crystal  space group  observed  theory  result
yttrium platinum antimonide (YPtSb)  F-43m, No. 216  a = 6.516 Å (diffraction)  r²SCAN  lattice parameter a 6.585 Å
zincblende gallium(III) antimonide  -  -  vdW-DF3-opt2  mean atomic volume 29.3 Å³ per atom
AlB2-type MnB2  P6/mmm  Debye temperature = 632 K (calorimetric, low-temperature specific heat)  RPBE  longitudinal velocity of sound 8.89 km/s; transverse acoustic velocity 5.42 km/s; ΘD 885 K
Rh3 Th7  P63mc, No. 186  formation enthalpy = -0.7849 eV/atom (hexagonal, 298 K)  PET-MAD (a learned potential that was trained on r²SCAN), at its own relaxed structure and not DFT's  heat of formation -0.68 eV atom⁻¹